{"compound": "zinc-blende SnC", "method": "DFT-PBEsol", "calculated band gap [eV]": 0.79}
{"compound": "B1 NaBr", "experiment": "band gap 7.5 eV (NaCl structure)", "method": "PBE+D4", "calculated band gap [eV]": 4.20}
{"compound": "Hf2TiS3Se3", "space_group": "Cm", "system": "2D form, thickness 1 layer", "method": "GLLB-SC", "calculated band gap [eV]": 0.83}
{"compound": "MgSnBr6", "system": "2D form", "method": "LAK", "calculated band gap [eV]": 2.77}
{"compound": "ordered Mg0.5Zn0.5O", "space_group": "R-3m", "experiment": "Mg0.5Zn0.5O (alloy): band gap 4.5 eV (film, metastable solid solution)", "method": "rev-vdW-DF2", "calculated band gap [eV]": 2.70}
{"compound": "WMoSSe3", "space_group": "Pmn21", "system": "2D form, 4 layers thick", "method": "HSE06@PBE", "calculated band gap [eV]": 1.05}
{"compound": "Al2B2PN3", "space_group": "Fmm2", "method": "r²SCAN+D3(BJ)", "calculated band gap [eV]": 1.04}
{"compound": "HfZrNb4C2N4", "space_group": "C2/m", "method": "WC", "calculated band gap [eV]": 0.00}
{"compound": "fluorite-type PtAl2", "space_group": "Fm-3m", "experiment": "band gap 0 eV (a metal, no gap)", "method": "rSCAN", "calculated band gap [eV]": 0.00}
{"compound": "half-Heusler ScNiSb", "experiment": "band gap 0.38 eV (Arrhenius fit of resistivity)", "method": "PBE0", "calculated band gap [eV]": 1.02}
{"compound": "Mg2Ni", "space_group": "I4/mcm", "method": "DFT (LDA)", "calculated band gap [eV]": 0.00}
{"compound": "ordered Sn0.75Si0.25S2", "space_group": "C2/m", "system": "2D form, 2 layers thick", "method": "HSE06@PBE", "calculated band gap [eV]": 1.99}